With r2SCAN meta-GGA, we obtain for Ti2PdPtCu2Ga2 (P-4m2) an ωp of 2.59 eV, an rms Fermi velocity ⟨v_F²⟩^(1/2) of 2.98 ×10⁵ m/s, a λ × ρ0 of 23.3 ×10⁻¹⁶ Ω m², a plasma frequency along the direction where it is lowest of 2.52 eV, a ħω_p (max) of 2.63 eV and a ρλ along the most favorable axis of 22.3 ×10⁻¹⁶ Ω m². In experiments on MnF2 (P42/mnm), the volume is 13.11 Å³/atom (diffraction). With r2SCAN+U, we obtain for fluorite-type MnF₂ a volume of 11.5 Å³ per atom. Calculations on orthorhombic LaNi₂Ga (Pmma, #51) with r2SCAN meta-GGA yield an electronic DOS at the Fermi energy of 0.50 per eV per atom. Calculations on Ti2C (Pbcn) with r2SCAN meta-GGA yield a L* of 71, an a* value of 1, a yellowness (b*) of 1 and a C*ab of 1.